DFT results

## Nb₂Co₃NiSi₄ (No. 21)
PBEsol results
V/N: 12.5 A^3/atom

## Sc₄TiVCo₆ (No. 12)
r²SCAN+rVV10 results
remark: doubtful
enthalpy of formation: -0.30 eV/atom

## BaCuSn (No. 44)
PBEsol results
lowest Γ-point phonon frequency excluding acoustic modes (imaginary reported as negative): 58.76 1/cm
electron-phonon coupling parameter: 0.273
electronic mean free path ℓ at room temperature: 10.08 nm

## NaLi₅TePo₂ (No. 44)
optB86b-vdW results
harmonic mean of the directional hole effective masses: 0.429 m₀

## LaIrAl₃ (No. 107), on the lattice of LaIrGa3
SevenNet-0 (machine-learned potential) results
remark: without LO-TO splitting
highest Γ-point phonon frequency: 320 1/cm

## IrCd₂ (No. 225)
PBEsol results
elastic stiffness constant C44: 25.00 GPa
Poisson's ratio (Voigt–Reuss–Hill average): 0.395
longitudinal acoustic velocity (polycrystalline average): 3.576 km/s
S-wave velocity of the polycrystalline material: 1.492 km/s
elastic-constant Debye temperature T_D: 182.8 K

## Pd₂Cu₂Sn (No. 107)
HSE06 results
DOS near E_F (about ±0.2 eV): 0.269 states/eV per atom

## MnSnS₄ (No. 10)
rev-vdW-DF2+SOC results
DOS near E_F (about ±0.2 eV): 0.151 states/eV per atom
largest local magnetic moment (spin contribution): 2.884 μB
maximum absolute local orbital moment: 0.003 μB

## Sr₂CuO₂Br (No. 166)
optB88-vdW results
V/N: 22.2 A^3/atom
experiment: volume = 22.21 Å³/atom (diffraction)

## PbZnSe₂ (No. 8), on the lattice of CdZnSe2
PBEsol results
theoretical energy band gap: 1.15 eV

## SrMnGe (P4/nmm)
PBEsol results
enthalpy of formation: -0.30 eV/atom

## SrPd₂GeP (No. 107)
PBEsol results
enthalpy of formation: -0.83 eV/atom

## perovskite LiNiH₃
r²SCAN+rVV10 results
enthalpy of formation: -0.29 eV/atom

## LiS8 (P-1), at 4.5 GPa
r²SCAN+D3(BJ) results
lowest Γ-point phonon frequency excluding acoustic modes (imaginary reported as negative): 52.75 1/cm

## ordered Cd₀.₅Hg₀.₅S (No. 122), +1.5% biaxial strain in the (100) plane
Stillinger-Weber (force field) results
remark: without LO-TO splitting
highest Γ-point phonon frequency: 364 1/cm

## HfMnIrRh (No. 216)
PBEsol results
remark: without LO-TO splitting
highest Γ-point phonon frequency: 207 1/cm

## MoIr (No. 123)
PET-OMAD-S (machine-learned potential) results
elastic stiffness constant C44: 202.8 GPa
Poisson's ratio (Voigt–Reuss–Hill average): 0.266
longitudinal acoustic velocity (polycrystalline average): 5.668 km/s
S-wave velocity of the polycrystalline material: 3.203 km/s
elastic-constant Debye temperature T_D: 434.6 K

## Cs₂PbSb₂ (No. 72)
HSE06 results
theoretical minimum direct band gap: 1.027 eV

## ilmenite-type calcium metastannate
r²SCAN results
remark: doubtful: two programs disagree under PBEsol
birefringence (n_e − n_o): -0.085

## WFe₃Si₂ (No. 123), -0.75% uniaxial strain along [100]
LDA results
DOS near E_F (about ±0.2 eV): 0.550 states/eV per atom

## Lu₂CrO₆ (No. 121)
HSE06 results
theoretical minimum direct band gap: 4.084 eV

## Mg₃TiRh₄ (No. 166)
HSE06 results
DOS near E_F (about ±0.2 eV): 0.341 states/eV per atom

## Ca₅B₃O₉F (No. 8)
HSE06 results
theoretical minimum direct band gap: 6.053 eV

## NbSi (Cmcm)
LDA results
enthalpy of formation: -0.63 eV/atom